Computed values

Crystal; Symmetry; lab value; Functional; Result
GaPtRuTi; I-4m2; -; r2SCAN meta-GGA; D(EF) with spin-orbit interaction 0.26 per eV per atom
Sr2Rh3PdAs4; P-4m2; -; r2SCAN meta-GGA; "per-atom electron population of the occupied As(4p) states 3.7; centre of gravity of the occupied As 4p states with respect to the Fermi energy -3.89 eV"
AgCuCa2; P21/m; -; r2SCAN meta-GGA; "position of the reflectivity dip 690 nm; R at the reflectance dip 65 %"
Rb2Al2Si3O10; Fdd2; -; r2SCAN meta-GGA; "Si–O nearest-neighbor distance 1.61 Å; Al–O nearest-neighbor distance 1.74 Å; Rb–O nearest-neighbor distance 2.92 Å"
C13H12N4O7; P-1; -; r2SCAN+rVV10; "H–N nearest-neighbor distance 1.01 Å; H–O nearest-neighbor distance 1.05 Å; C–H nearest-neighbor distance 1.08 Å; C–O nearest-neighbor distance 1.23 Å; O–N nearest-neighbor distance 1.23 Å; C–N nearest-neighbor distance 1.33 Å"
CuPdTi2; P4/mmm; -; r2SCAN meta-GGA; "colour parameter L* 75; CIELAB a* 2; b* value 2; CIELAB chroma 3"
Ta5WMo4; P4/mmm; -; r2SCAN meta-GGA; "mean net atomic charge of Ta from Bader analysis 0.59 e; mean net atomic charge of W from Bader analysis -0.73 e; mean net atomic charge of Mo from Bader analysis -0.56 e"
CuSb3P6O24; R3; -; r2SCAN meta-GGA; "NV (300 K) 9.9e+20 cm^-3; energy separation to the next valence band of the same spin 0.00 eV; magnitude of the VBM offset between spin channels 0.09 eV"
Sr4N2AtBr; R-3m; -; r2SCAN shifted to the HSE06 gap + SOC; "static refractive index n(0) 2.23; ion-clamped dielectric constant 4.99; index of refraction at 589 nm 2.40; birefringence in the long-wavelength limit 0.042; Δn(589 nm) 0.040; optical absorption edge at 1 μm⁻¹ (direct transitions only) 2.73 eV"
PtCoLa2C; P4/mmm; -; r2SCAN meta-GGA; "⟨V_Bader⟩(La) 21.0 Å^3; ⟨V_Bader⟩(Co) 16.5 Å^3; ⟨V_Bader⟩(Pt) 30.4 Å^3; ⟨V_Bader⟩(C) 13.3 Å^3"
Zr2Rb5F13; C2/m; -; r2SCAN meta-GGA; CBM effective mass 5.20 m_e
SnRhY2; P21/m; -; r2SCAN meta-GGA; "main component Vzz of the EFG tensor at Rh -15.5 ×10²¹ V/m²; EFG asymmetry parameter η at the Rh site 0.54; main component Vzz of the EFG tensor at Sn 15.2 ×10²¹ V/m²; EFG asymmetry parameter η at the Sn site 0.16"
C13H9N5O2; P-1; -; r2SCAN+rVV10; ΔHf 0.0 eV/atom
Pa2MnTl3S6; C2/m; -; r2SCAN+rVV10; "E_hull 83 meV per atom; cohesive energy per atom 4.75 eV/atom; crystal density 7.34 g/cc; formation energy with SOC -1.159 eV/atom"
GaIn2Ca4; R-3m; -; r2SCAN meta-GGA; "3d-projected local density of states at the Fermi level per eV per calcium atom 0.33; 5s-projected local density of states at the Fermi level per eV per indium atom 0.007; 5p-projected local density of states at the Fermi level per eV per indium atom 1.25; 4s-projected local density of states at the Fermi level per eV per gallium atom 0.12; 4p-projected local density of states at the Fermi level per eV per gallium atom 0.13"
C12H12NaO12Yb; C2221; -; r2SCAN+rVV10; "spin splitting between the valence band edges 0.00 eV; fully spin-polarised energy range at the bottom of the conduction band 2.43 eV"
Sn3Pt12Co; P4/mmm; -; r2SCAN meta-GGA; calculated fundamental gap including spin–orbit effects 0.00 eV
C12H13Cl3N4O; P-1; -; r2SCAN+rVV10; "⟨V_Bader⟩(C) 9.4 Å^3; ⟨V_Bader⟩(H) 5.9 Å^3; ⟨V_Bader⟩(O) 17.2 Å^3; ⟨V_Bader⟩(N) 12.6 Å^3; ⟨V_Bader⟩(Cl) 29.7 Å^3"
MgV2O2(PO4)2; P1; -; r2SCAN+U; "main component Vzz of the EFG tensor at Mg 2.15 ×10²¹ V/m²; EFG asymmetry parameter η at the Mg site 0.93; Mg NQCC (absolute value) 10.4 MHz; highest nuclear quadrupole resonance frequency of magnesium 2.77 MHz"
Cs3Rb2O8; C2/m; -; r2SCAN+rVV10; total magnetic moment per atom 0.2 μB per atom
BiBa2SbS5; Cmc21; -; r2SCAN+rVV10; CBM effective mass 0.58 m_e
FeSrO3; C2/m; FeSrO3 (Pm-3m): saturation moment per atom 0.7 μB (in a saturating field, 4 K, pulsed-field magnetization along [111]); r2SCAN+U; total magnetic moment per atom 0.1 μB per atom
Sr2TiRuO6; P4/mmm; -; r2SCAN meta-GGA; "σ_abs/V for a small spherical nanoparticle in water at λ = 400–700 nm 5.6 μm²/μm³; σ_abs/V for a small spherical nanoparticle in water at λ = 700–1350 nm 10 μm²/μm³"
C8H14CuN4O8; P21/c; -; r2SCAN+rVV10; "per-atom electron population of the occupied N(2p) states 3.4; normalized first moment of the occupied N 2p projected density of states about the VBM -5.73 eV; per-atom electron population of the occupied H(1s) states 0.5; normalized first moment of the occupied H 1s projected density of states about the VBM -7.31 eV"